Computed values

formula & space group & functional & result & measured \\
\hline
cubic Cu6FeSnS8 & #216 & r²SCAN & shear modulus 24.0 GPa; Young's modulus 65.5 GPa; Poisson ratio 0.37; density 4.57 g/cm³; hydrostatic bulk modulus 82.7 GPa; universal anisotropy index 0.90 & - \\
monoclinic Zn3Al & #12 & r²SCAN & states at the Fermi level 0.28 per eV per atom & - \\
orthorhombic ordered Sr0.75Ca0.25Po & #65 & r²SCAN+rVV10 & volume 38 Å³ per atom & - \\
triclinic KCu2RuBr8 & #2 & r²SCAN+rVV10 & energy above hull 44 meV/atom; cohesive energy 2.95 eV/atom; density 4.46 g/cm³ & - \\
orthorhombic BaCuGa3 & #63 & r²SCAN & mean Bader basin volume (Ba) 25.3 Å³; mean Bader basin volume (Cu) 18.6 Å³; mean Bader basin volume (Ga) 20.8 Å³ & - \\
triclinic SiAsS & #2 & r²SCAN+rVV10 & band centre from the valence band top (filled shells, S 3p) -3.54 eV & - \\
Fe2AlB2 MAB phase & - & r²SCAN & bulk modulus 231 GPa & bulk modulus = 162.4 GPa (298 K, mechanical resonance) \\
trigonal LiAcPt2Ge2 & #164 & r²SCAN & field gradient Vzz (Li) 0.05 ×10²¹ V/m²; field gradient's asymmetry (Li) 0.00; quadrupole coupling size (Li) 0.048 MHz; highest NQR line (Li) 0.024 MHz; field gradient Vzz (Ac) -16.8 ×10²¹ V/m²; field gradient's asymmetry (Ac) 0.00 & - \\